## Cr2Te3 (space group R-3)
r2SCAN+rVV10 results
cell volume per atom: 25.1 Å³ per atom
lab value: Cr2Te3 (P-31c): volume = 24.27 Å³/atom (diffraction)

## rhombohedral Sc₄Cu₃Ga (space group R-3m)
r²SCAN results
cell volume per atom: 17.4 Å³ per atom

## tetragonal MoFe₃Pt₁₂ (space group P4/mmm)
r²SCAN results
cell volume per atom: 14.8 Å³ per atom

## tetragonal K₇O₂BrCl₂ (space group I4/mmm)
r2SCAN+rVV10 results
cell volume per atom: 28.0 Å³ per atom

## monoclinic C₈H₁₄O₁₀ (space group P2₁/c)
r2SCAN+rVV10 results
cell volume per atom: 8.3 Å³ per atom

## hexagonal GdHg₃ (space group P6₃/mmc)
r²SCAN results
cell volume per atom: 23.8 Å³ per atom

## tetragonal RaEu₂PdO₅ (space group P4/mbm)
r²SCAN results
cell volume per atom: 14.8 Å³ per atom

## orthorhombic Hf₂NbCo₂ (space group Immm)
r²SCAN results
cell volume per atom: 16.4 Å³ per atom

## rhombohedral antimony trisulfate (Sb₂(SO₄)₃) (space group R-3c)
r²SCAN results
cell volume per atom: 14.8 Å³ per atom
lab value: Sb2(SO4)3 (P21/c): volume = 12.96 Å³/atom (diffraction)

## orthorhombic Nb₄NiC₂ (space group Cmcm)
r²SCAN results
cell volume per atom: 13.4 Å³ per atom

## monoclinic Ca₂HfTaP₄ (space group P2/m)
r²SCAN results
cell volume per atom: 20.0 Å³ per atom

## tetragonal PrFe₂Si₂ (space group I4/mmm)
r²SCAN results
cell volume per atom: 16.8 Å³ per atom
lab value: volume = 16.21 Å³/atom (diffraction)

## monoclinic BaZn₃Ge₂ (space group C2/m)
r²SCAN results
cell volume per atom: 20.9 Å³ per atom

## tetragonal ScZrPd (space group P4mm)
r²SCAN results
cell volume per atom: 19.9 Å³ per atom

## orthorhombic Ti₆Co₂Pt (space group Immm)
r²SCAN results
cell volume per atom: 15.3 Å³ per atom

## orthorhombic iron(II) tantalate (FeTa₂O₆) (space group Pbcn)
r2SCAN+U results
cell volume per atom: 11.6 Å³ per atom
lab value: FeTa2O6 (P42/mnm): volume = 11.52 Å³/atom (diffraction)

## triclinic CsPb₂ScBr₈ (space group P-1)
r2SCAN+rVV10 results
cell volume per atom: 34.2 Å³ per atom

## tetragonal CrHfF₆ (space group I4/mmm)
r2SCAN+U results
cell volume per atom: 17.3 Å³ per atom

## rhombohedral AgRuO₃ (space group R-3)
r²SCAN results
cell volume per atom: 12.7 Å³ per atom

## hexagonal Mg₁₄CuAl (space group P-6m2)
r²SCAN results
cell volume per atom: 21.0 Å³ per atom

## orthorhombic Fr₂Np₂S₅ (space group Cmce)
r2SCAN+rVV10 results
cell volume per atom: 28.1 Å³ per atom

## monoclinic La₄AuAsS₂ (space group P2/m)
r2SCAN+rVV10 results
cell volume per atom: 27.4 Å³ per atom

## trigonal NiCm₆Si₂S₁₄ (space group P3)
r²SCAN results
cell volume per atom: 21.6 Å³ per atom

## rhombohedral BaHf₄Te₈ (space group R-3m)
r2SCAN+rVV10 results
cell volume per atom: 35.4 Å³ per atom